Calculated properties

compound  symmetry  theory  volume [Å³ per atom]  lab value
ScAl3C3  P63/mmc, no. 194  PBE  11.7  volume 11.68 Å³/atom (diffraction)